DFT results

[PBEsol ΔSCF, scaled to measurement] YF3 (P63/m): predicted lowest Ce³⁺ 4f → 5d excitation energy = 5.31 eV
[DFT-r2SCAN] RaNiSi (Pnma): theoretical density = 6.61 g/cc, E_hull (compound itself excluded from the hull) = 11 meV atom⁻¹, cohesive energy = 4.02 eV atom⁻¹, electronic DOS g(E_F) = 0.66 per eV per atom
[Quantum ESPRESSO (PBE, charged gate)] H|Ge1Si1|Cl at −1% strain with 20×10¹² holes per cm²: Stark contribution to the band-gap shift = 17 meV, capacitance-equivalent thickness t_CET = 1.67 nm
[DFT-r2SCAN] Tl3SeBr (Cmc21): theoretical density = 7.18 g/cc, E_hull (compound itself excluded from the hull) = 73 meV atom⁻¹, cohesive energy = 2.62 eV atom⁻¹